Computed values

Mg₁₅S₈Se₁₆SnZn₈ (space group P1, triclinic), start: r²SCAN / GW (G0W0 from r2SCAN) / calculated bandgap energy: 2.70 eV
BiKO₂ (space group C2/c, monoclinic) / DFT-HSE06 / calculated minimum direct band gap: 2.62 eV / calculated E_g (with SOC): 2.59 eV
orthorhombic CuO₂Sr / DFT-r2SCAN / net spin moment: 0.00 μ_B/atom
Al₃Fe (space group P4₂/mnm, tetragonal) / DFT-r2SCAN / cell volume per atom: 15.2 Å3/atom
antifluorite Rb2Se (space group Fm-3m) / DFT-HSE06 / calculated minimum direct band gap: 2.96 eV / calculated E_g (with SOC): 2.57 eV / density ρ: 3.16 g/cm^3 / energy above the convex hull of competing phases: -182 meV atom⁻¹ [measured: density 3.22 g/cm³]
BeIn2Te4 (space group I-4) / r2SCAN+rVV10 / elongation of the Wulff shape: 1.06 / flatness of the crystal's equilibrium form: 1 / Wulff area ratio A_{hkl}/A_total for the dominant form: 49 % / surface energy weighted by Wulff facet area fractions: 0.51 J/m^2 / 5 nm particle formation energy: -0.306 eV atom⁻¹ / ECS sphericity: 0.94
Ba₂CeMnO₅ (space group Cmc2₁, orthorhombic) / r2SCAN+U / bulk modulus: 91 GPa
Ti2VC2 (space group R-3m), (0001) surface / DFT-r2SCAN / surface formation energy: 1.75 J/m^2
DyKTe₂(101̄4) slab (space group R3̄m, rhombohedral) / G0W0 from r2SCAN, with the vacuum from r2SCAN (remark: 4f levels left out) / G0W0 ionization potential: 5.63 eV / electron affinity χ at the G_0W_0 level: 2.91 eV
C₃N₄Ti₈ (space group C2/m, monoclinic) / DFT-r2SCAN / cell volume per atom: 10.4 Å3/atom
Ag₂GeHgTe₄ (space group I4̄, tetragonal) / DFT-r2SCAN (remark: without spin-orbit coupling) / calculated bandgap energy: 0.09 eV
BaSrGdNbO6 (space group P21) / r2SCAN+rVV10 / cell volume per atom: 14.7 Å3/atom
Mg₂S₂SeZn (space group Cmc2₁, orthorhombic), start: r²SCAN / GW (G0W0 from r2SCAN) / calculated bandgap energy: 4.56 eV
Au₂BaSe₂ (space group I4₁/amd, tetragonal) / DFT-r2SCAN / formation energy per atom: -1.02 eV atom⁻¹
Ca₂N₈Si₅ (space group Cc, monoclinic) / r2SCAN's harmonic phonons, and in part a learned potential's expansion of a structure that it relaxed and DFT didn't / zero-point correction to E_g calculated with r2SCAN phonons: -476 meV / E_g(300 K) − E_g(static) with r2SCAN phonons: -566 meV / rate of band-gap change with temperature around 300 K, using r2SCAN lattice dynamics: -0.542 meV/K
CaIrO₃ (space group Pnma, orthorhombic) / DFT-r2SCAN / maximum local magnetic moment: 0.46 μ_B / volume magnetization μ_0M: 0.20 T / magnitude of the spin polarization at the Fermi level: 82 % / energy change from FM to the most stable non-FM ordering: 15 meV per magnetic atom [measured: CaIrO3 (Cmcm): saturation moment per atom 0.008 μB (polycrystal, 5 K, SQUID magnetometry)]